Simulation summary

Compound & Symmetry & Case & experiment & Functional & Remark & Result \\
\hline
Hg$_2$Ge$_2$PAs$_3$ & C2 & - & - & PBEsol & - & atomic volume 24.4 Å^3/atom \\
LiZrRhSi & F$\bar{4}$3m & - & - & r²SCAN & - & formation energy per atom -0.84 eV per atom \\
CsCuBr$_3$ & I4/mmm & +0.8% uniaxial strain along [001] & unstrained CsCuBr3 (C2221): volume 30.98 Å³/atom (diffraction) & MACE-MPA-0 (machine-learned potential) & - & atomic volume 33.2 Å^3/atom \\
Ca$_2$ZnSn$_2$ & C2/m & - & - & SG4 & - & electronic density of states near the Fermi level (within about 0.2 eV) 0.358 states/eV per atom \\
SnC & P6$_3$mc & +1.6% uniaxial strain along [11-20], other dimensions held & - & PBEsol & - & effective mass of electrons 0.08 m0 \\
Ta$_2$V$_2$Si$_4$As$_3$P & I4mm & - & - & PBEsol & - & electronic density of states near the Fermi level (within about 0.4 eV) 0.276 states/eV per atom; G$_H$ 110.2 GPa; E$_{VRH}$ 272.1 GPa; elastic stiffness constant C$_{11}$ 368.5 GPa; elastic stiffness constant C$_{12}$ 48.29 GPa; elastic stiffness constant C$_{13}$ 85.89 GPa \\
Sn$_5$Ge$_6$C & P3m1 & - & - & r²SCAN & - & reflectivity R(λ = 589 nm) 42.39 %; real refractive index (589 nm) 4.011; extinction coefficient κ (λ = 589 nm) 1.655; real refractive index (193 nm) 0.806; extinction coefficient κ (λ = 193 nm) 2.349 \\
In$_2$Ge$_2$S$_7$ & Fd$\bar{3}$m & - & - & PBEsol & - & atomic volume 20.2 Å^3/atom \\
PdTe & Fm$\bar{3}$m & - & - & WC & without LO-TO splitting & highest Γ-point phonon frequency 143 cm^-1 \\
TiNb$_5$NiPt & Pmm2 & -0.75% biaxial strain in the (100) plane & - & r2SCAN+SOC & - & electronic density of states near the Fermi level (within about 0.2 eV) 0.758 states/eV per atom \\
Sr$_2$FeAsO$_6$ & I4/m & spins alternating (110) planes & - & HSE06 & - & onset of the high-absorption region (α ≥ 10/μm) 4.192 eV; reflectivity R(λ = 589 nm) 15.60 %; real refractive index (589 nm) 2.305; extinction coefficient κ (λ = 589 nm) 0.000; real refractive index (193 nm) 1.664; extinction coefficient κ (λ = 193 nm) 1.132 \\
Ba$_2$LaRhO$_6$ & C2/m & - & - & r²SCAN & - & ρ 6.526 g cm⁻³; mean NN distance 2.162 Å; lattice parameter along the a axis 10.44 Å; unit cell dimension b 6.013 Å; c lattice constant 6.085 Å; β (conventional cell) 125.3 degrees \\
CaTl$_2$Bi$_2$ & P6$_3$/mmc & - & - & MACE-MPA-0 (machine-learned potential) & - & atomic volume 37.9 Å^3/atom \\
Mg$_2$GeO$_4$ & C2/m & - & Mg2GeO4 (Fd-3m): volume 10.01 Å³/atom (diffraction) & rigid-ion Morse (force field) & - & atomic volume 10.1 Å^3/atom \\
trigonal TlPtPO6 & P312 & - & - & TM & - & atomic volume 11.1 Å^3/atom \\
Cs$_2$CaZn$_2$S$_4$ & C2/m & -1% uniaxial strain along [010] & - & PBEsol & - & strain energy 0.497 meV atom⁻¹; uniaxial stress (+ tensile, − compressive) -0.624 GPa \\
Sb$_4$Te$_3$ & R$\bar{3}$m & +5.4% shear strain between [11-20] and [0001] & - & r²SCAN & - & computed bandgap energy 0.00 eV \\
C$_2$H$_2$N$_4$O$_{12}$ & P2$_1$/c & +2.4% biaxial strain in the (010) plane & - & r2SCAN+D3(BJ) & - & strain energy 0.683 meV atom⁻¹; ⟨σ$_∥$⟩ (tension positive) 0.370 GPa \\
CaYB$_2$Se$_6$ & R$\bar{3}$ & - & - & SevenNet-0 (machine-learned potential) & - & G$_H$ 9.84 GPa; E$_{VRH}$ 27.08 GPa; elastic stiffness constant C$_{11}$ 51.77 GPa; elastic stiffness constant C$_{12}$ 33.06 GPa; elastic stiffness constant C$_{13}$ 28.52 GPa; elastic stiffness constant C$_{33}$ 45.59 GPa \\
TiPtSe$_4$ & P2/m & on the lattice of TiPtS4 & - & vdW-DF-C09 & - & electronic density of states near the Fermi level (within about 0.2 eV) 0.302 states/eV per atom \\
NiSnPd3Al & P-6m2 & - & - & TASK & - & electronic density of states near the Fermi level (within about 0.2 eV) 0.403 states/eV per atom \\
GeC & P3m1 & at 20 GPa & - & LDA & - & computed bandgap energy 1.94 eV \\
NaAu$_3$ZrTe$_4$ & P$\bar{4}$2m & -3.6% biaxial strain in the (100) plane & - & DD-r2SCANH & - & computed bandgap energy 1.51 eV \\
Mg6Pd2AlGa & Pmm2 & -1% uniaxial strain along [010] & - & HSE12s & - & electronic density of states near the Fermi level (within about 0.2 eV) 0.319 states/eV per atom; uniaxial stress (+ tensile, − compressive) -0.728 GPa \\